Calculated properties

a (100)-oriented orthorhombic Cu2GeSe2S surface (space group Cmc21, no. 36) was studied in r2SCAN+rVV10, where its surface energy equals 0.35 J/m².
When Sr3Si2As4 (C2/c) is measured, the volume is 26.78 Å³/atom (diffraction). Within r2SCAN+rVV10, monoclinic Sr3Si2As4 (space group C2/c, no. 15) is found to have a volume of 26.7 Å³ per atom.
Within HSE06, rhombohedral Sr3Co2O6 (strontium cobalt oxide) (space group R-3c, no. 167) is found to have a calculated least direct gap of 2.68 eV and a calculated band gap with spin-orbit coupling of 2.68 eV.
Within RPBE, the (100) surface of ThCu4Al8 (space group I4/mmm) is found to have an adsorption energy of H by RPBE of -0.47 eV.
Within derived from a search for surface states (r2SCAN), orthorhombic SrPbGeO4 (space group P212121, no. 19) is found to have a share of the crystal's semilocal gap that the face keeps of 88 %.
Within r2SCAN, triclinic Ag16Hg8Ge7WS32 (space group P1, no. 1) is found to have a calculated band gap of 0.00 eV.
Within B3LYP, rhombohedral Cu8Al7NbO16 (copper aluminum niobium oxide) (space group R-3m, no. 166) is found to have a volume of 10.7 Å³ per atom.
Within r2SCAN, tetragonal Mn-Co-Sn compound MnCoSn4 (space group I422, no. 97) is found to have a bulk modulus of 74 GPa.
When Tl2SiSe3 (phase not stated) is measured, the band gap is 2.1 eV. Within HSE06, triclinic Tl2SiSe3 (space group P-1, no. 2) is found to have a calculated band gap of 2.04 eV.
The point defect B_{i} in orthorhombic HfTaC (hafnium tantalum carbide) (space group Pnma, no. 62) was studied in r2SCAN, where its binding energy of one added B atom equals 0.83 eV, its volume that one added B atom takes up equals 5.1 Å³ and its change of the cell's net moment with one B atom added equals 0.00 μB.
Ba4CeO6 (space group R-3c) was studied in r2SCAN+rVV10, where its density equals 6.23 g/cm³, its energy above competing phases equals 36 meV/atom and its cohesive energy equals 5.85 eV/atom.
Within r2SCAN, the point defect V_{N}^0 in orthorhombic ScZr3N4 (scandium zirconium nitride) (space group Cmmm, no. 65) (N-rich limit) is found to have a formation energy of 3.79 eV.
Experiment gives Al4SiC4 (P63mc) a bulk modulus of 182 GPa (powder, 295 K, energy-dispersive synchrotron X-ray diffraction to 6 GPa). hexagonal Al4SiC4 (space group P63cm, no. 185) was studied in r2SCAN, where its bulk modulus equals 181 GPa.
The (100) surface of spinel ZnIn2O4 (space group Fd-3m) was studied in r2SCAN, where its surface energy equals 1.15 J/m².
Within r2SCAN, the point defect V_{Ti}^0 in trigonal Ti2SnO6 (titanium tin oxide) (space group P-31m, no. 162) is found to have a change of the net moment by a vacancy of 0.00 μB.
monoclinic SrPdF5 (strontium palladium fluoride) (space group C2/c, no. 15) was studied in r2SCAN+rVV10, where its bulk modulus equals 52 GPa.